{"formula": "CsNa2ScCl6", "sg": "R3, rhombohedral", "xc": "r²SCAN", "ε_s": 7}
{"formula": "In2S3 (indium sulphide)", "sg": "C2/m, monoclinic", "case": "+1% (001) biaxial strain", "xc": "CAM-B3LYP+SOC", "theoretical direct band gap [eV]": 4.383, "observed": "unstrained In2S3 (β, tetragonal, spinel type, I41/amd): smallest direct gap = 2.03 eV"}
{"formula": "Sb4GaP4As", "sg": "Imm2, orthorhombic", "case": "in the In4GaP4As lattice", "xc": "HSE", "theoretical bandgap energy [eV]": 0.0}
{"formula": "InGa5P3As3", "sg": "P3m1, trigonal", "xc": "GGA-PBEsol", "V/N [Å³ per atom]": 22}
{"formula": "SrSe2", "sg": "C2/c, monoclinic", "xc": "GGA-PBEsol", "V/N [Å³ per atom]": 28}
{"formula": "GeSi3", "sg": "P-4m2", "case": "+1.5% shear strain between [100] and [001]", "xc": "GFN1-xTB (tight binding)", "E(ε) − E(0) [meV per atom]": 0.832, "shear stress [GPa]": 0.788}
{"formula": "fcc aluminum", "xc": "PBEsol+D3", "electronic DOS in a window of about ±0.2 eV centered on the Fermi energy [states/eV per atom]": 0.379, "Fermi-surface average of v_F [10⁵ m/s]": 14.87, "direction-averaged Drude plasma frequency [eV]": 12.40, "(ρλ)_avg over directions [10⁻¹⁶ Ω m²]": 5.048, "observed": "plasma energy = 15.2 eV (from fit of measured dielectric function to free-electron model, optical), product of resistivity and mean free path = 7.6 10⁻¹⁶ Ω m² (single crystal, by Fuchs' model, residual resistivity against thickness)"}
{"formula": "SrRhGe3", "sg": "I4mm, tetragonal", "xc": "PET-OMat-S (machine-learned potential)", "polycrystalline shear modulus in the Voigt-Reuss-Hill approximation [GPa]": 27.43, "polycrystalline Young's modulus (Hill) [GPa]": 73.61, "C11 [GPa]": 103.9, "C12 [GPa]": 65.27, "C13 [GPa]": 62.26, "C33 [GPa]": 111.8}